DFT results

When Ge2N2O (space group Cmc21) is calculated with PBE, the volume is 14.4 Å³/atom. As measured, it has a volume of 13.68 Å³/atom (diffraction).
When SiGe (space group P63/mmc) (under uniaxial strain of -2.4% in the [11-20] direction) is calculated with PET-OMat-S (machine-learned potential), the volume is 21.6 Å³/atom.